| Compound | Symmetry | Functional | Average volume per atom [Å³/atom] | experiment |
|---|---|---|---|---|
| Ge1 S2 Sr4 | No. 141 | r2SCAN | 32.0 | - |
| FrRb11(OCN)11(SeCN) | P1 | r²SCANh | 19.2 | - |
| Ga1 N1 | No. 194 | r2SCAN | 11.2 | Ga1 N1 (P63mc): volume = 11.52 Å³/atom (diffraction) |
| La1 Na1 O4 | No. 2 | r2SCAN | 13.0 | - |
| MgCu2AlSi3AsP8 | P-4 | r2SCAN | 19.1 | - |
| Hf1 S5 Y2 | No. 62 | r²SCAN+rVV10 | 20.0 | volume = 19.96 Å³/atom (diffraction) |
| Al1 In1 O3 | No. 186 | r2SCAN | 10.9 | - |
| Ba1 F42 Pd7 Zn6 | No. 148 | r²SCAN0 | 12.5 | - |